Simulation summary

formula; symmetry; system; theory; remark; result; experiment
NaLiGeTeO6; R3; (0001) biaxial strain, ε = +1%; r2SCAN meta-GGA; -; electron band mass 0.49 m₀; -
Nb2Se5; Pmmn; -; r2SCAN+D3(BJ); -; hole conductivity effective mass (directional harmonic mean) 0.826 m₀; -
Ni3Ti-type TiPt3; -; (0001) biaxial strain, ε = -2%; DFT (PBEsol); -; "energy difference ΔE with respect to the unstrained lattice 20.11 meV atom⁻¹; direction-averaged in-plane stress σ_ip (positive for tension) -10.89 GPa"; -
HfWN2; P-6; -; MS1; -; computed band gap 0.00 eV; -
BaInO3; Pm-3m; -; DFT (PBEsol); -; "ν_H 0.295; aggregate compressional wave velocity V_P 5.253 km s⁻¹; polycrystalline shear wave velocity 2.832 km s⁻¹; elastic Debye temperature θ_D 383.6 K"; -
Fe3Co2Al3; R3m; at p = 12 GPa; DFT (PBEsol); -; atomic volume 10.6 Å3/atom; -
Ga4SnSb2Te; Fmm2; (001) biaxial strain, ε = +2.4%; Hartree-Fock; -; atomic volume 31.9 Å3/atom; -
CsCuBr3; I4/mmm; +1.6% uniaxial strain along [001]; HSE06 hybrid DFT; -; average lateral strain -0.268 %; -
Au2Mg3; R-3m; -; SevenNet-l3i5 (machine-learned potential); -; lowest ω_opt(Γ) (< 0 if imaginary) 47.49 1/cm; -
In3Ga4P6As; Cm; -; PET-MAD-S 1.6 (machine-learned potential); -; compression modulus 69 GPa; -
Sn3S4Te2; P3m1; +2% biaxial strain in the (0001) plane; DFT-LDA; -; electronic density of states near the Fermi level (within about 0.2 eV) 0.235 states/eV per atom; -
SbIr7; Fm-3m; -; r2SCAN meta-GGA; -; atomic volume 14.8 Å3/atom; -
ZrMoVN3; Imm2; -; N12; -; electronic density of states near the Fermi level (within about 0.2 eV) 0.641 states/eV per atom; -
ordered CdS0.75Se0.25; Pmc21; -; DFT (PBEsol); -; energy relative to the Pmn21 ordering 0.222 meV atom⁻¹; -
BiS2 (bismuth disulfide); C2/m; -; r2SCAN+D3(BJ); -; ΔE_f -0.43 eV atom⁻¹; -
Co2Ni2Cu3; Imm2; at 4 GPa; DFT (PBEsol); -; "longest Ni–X distance (X = first-shell neighbor) 2.488 Å; volume change -1.864 %"; -
ilmenite cadmium metastannate; R-3; +2% [11-20] uniaxial strain, lateral dimensions fixed; HSE06 hybrid DFT; -; computed band gap 2.68 eV; unstrained CdSnO3 (ilmenite, R-3): band gap 3.07 eV
CrCo2; Cm; at 8 GPa; DFT (PBEsol); -; net magnetization 0.10 Bohr magnetons per atom; -
CAsF5N2OSe2; P21/c; -; HISS; -; electron band mass 5.06 m₀; -
Hf2Sn3Se10; C2/m; -; HSE06+D3(BJ); -; computed band gap 0.43 eV; -
MgSiSbAs; I212121; -; PET-MAD-S 1.6 (machine-learned potential); -; "G_Hill 26.17 GPa; Young's modulus (Voigt–Reuss–Hill average) 67.29 GPa; ν_H 0.286; aggregate compressional wave velocity V_P 4.745 km s⁻¹; polycrystalline shear wave velocity 2.598 km s⁻¹; elastic Debye temperature θ_D 288.6 K"; -
PbZrS3; Pm-3m; -; TPSS; doubtful; hole conductivity effective mass (directional harmonic mean) 0.772 m₀; -
Co2Cu5Al; R-3m; +1.5% [0001] uniaxial strain, lateral dimensions fixed; DFT (PBEsol); -; "mean NN distance 2.531 Å; d_min(Cu–first shell) 2.523 Å; longest Cu–X distance (X = first-shell neighbor) 2.607 Å"; -
Sr2Zn3Ga4Si; P-4m2; -; r2SCAN meta-GGA; -; ΔE_f -0.38 eV atom⁻¹; -
NaAg2AlF6; Fm-3m; at p = 1.5 GPa; DFT-LDA; -; electron band mass 0.44 m₀; -
Li2Pb2Se3; C2/m; -; sX-LDA; -; computed direct band gap 1.255 eV; -
Cs4RbAuO2Se; P4/mmm; -; DFT (PBEsol); -; ΔE_f -1.06 eV atom⁻¹; -
CO2; P42/mnm; at 3 GPa; r2SCAN+D3(BJ); without LO-TO splitting; highest Γ-point phonon frequency 2377 1/cm; CO2 (alpha-CO2 (cubic), Pa-3): highest zone-centre phonon 2344 cm⁻¹ (film, 65 K, infrared transmission spectroscopy)
ordered BeSnP1.5Sb0.5; C2; -; r2SCAN+SOC; -; electron band mass 0.34 m₀; -
Sc4ZnC2Pb; P-6m2; -; PET-OMAD-S (machine-learned potential); -; "G_Hill 40.80 GPa; Young's modulus (Voigt–Reuss–Hill average) 104.0 GPa; c11 156.6 GPa; c12 51.97 GPa; c13 39.13 GPa; c33 124.8 GPa"; -
Cs4IrS4; C2/m; +3% [100] uniaxial strain, lateral dimensions fixed; r2SCAN meta-GGA; not the ground state; "largest atomic spin magnetic moment 1.391 Bohr magnetons; energy difference ΔE with respect to the unstrained lattice 3.128 meV atom⁻¹; tension-positive uniaxial stress 0.893 GPa"; -
NaMnO2 (sodium manganese dioxide); P-1; -; HSE06 hybrid DFT; -; computed band gap 3.71 eV; -